Computed values

Sc2MgO4 (No. 160); DFT-r2SCAN; orientationally averaged effective hole mass (harmonic average): 1.050 mₑ
Al4PAsSb2 (No. 160); PET-OMAD-S (machine-learned potential); lowest q = 0 optical phonon frequency ν_opt (minus sign if imaginary): 43.29 cm-1
ZrGeO4 (Cmmm); DFT-PBEsol; orientationally averaged effective hole mass (harmonic average): 1.691 mₑ; shear modulus (VRH average): 107.0 GPa; VRH Young's modulus: 275.9 GPa; ν_VRH: 0.289; longitudinal sound speed in the polycrystalline material: 7.977 km/s
RbCsSc2Te4 (P-6m2); PET-MAD-S 1.6 (machine-learned potential); shear modulus (VRH average): 20.40 GPa; VRH Young's modulus: 50.47 GPa; C11: 56.27 GPa; C12: 17.01 GPa; C13: 19.50 GPa; C33: 64.03 GPa
V3Ta2TiC6 (P4mm); DFT-PBEsol (remark: without LO-TO splitting); highest phonon wavenumber at q = 0 (without LO–TO splitting): 735 cm-1
Sc3AuO6 (No. 2); DFT-r2SCAN; static relative permittivity: 18.2
Ag2CdGeO4 (No. 82); DFT-PBEsol; D(E) averaged from about 0.2 eV below to about 0.2 eV above E_F: 0.287 states/eV per atom
InAlPAs (No. 156), -4.5% strain along the [1-100] axis, no transverse cell relaxation; DFT-r2SCAN; avg. NN distance r_NN: 2.402 angstrom; shortest bond length from Al to its first coordination sphere: 2.345 angstrom; longest Al–neighbour distance in the first coordination sphere: 2.450 angstrom
NiAl (No. 59); DFT-HSE06; V/N: 12.3 Å³/atom; vs measured: NiAl (Pm-3m): volume 11.96 Å³/atom (diffraction)
hexagonal ZnTe (No. 186), shear strain of +1.12% between the [1-100] and [11-20] directions; PET-OMat-S (machine-learned potential); isotropic average of the lattice thermal conductivity tensor at room temperature: 13.24 W/m·K; κ_L perpendicular to c at room temperature: 13.17 W/m·K; lattice contribution to the c-axis thermal conductivity at room temperature: 13.38 W/m·K; mean phonon thermal conductivity κ_ph at room temperature, excluding phonon-isotope scattering: 13.66 W/m·K; vs measured: unstrained ZnTe (F-43m): thermal conductivity 13.21 W/(m K) (295 K, photopyroelectric diffusivity and effusivity), thermal conductivity 18 W/(m K) (300 K); unstrained ZnTe (cubic, F-43m): thermal conductivity 0.18 W/(cm K) (300 K)
ZrIrBi (No. 216); DFT-PBEsol; orientationally averaged effective hole mass (harmonic average): 0.172 mₑ; shear modulus (VRH average): 61.59 GPa; VRH Young's modulus: 162.3 GPa; C11: 232.1 GPa; C12: 106.3 GPa; C44: 60.75 GPa
YTiCu (P4/nmm), on the lattice of YScCu; DFT-HSE06; D(E) averaged from about 0.2 eV below to about 0.2 eV above E_F: 0.696 states/eV per atom; DOS spin polarization near E_F: 14.71 %; largest on-site spin moment: 0.551 μB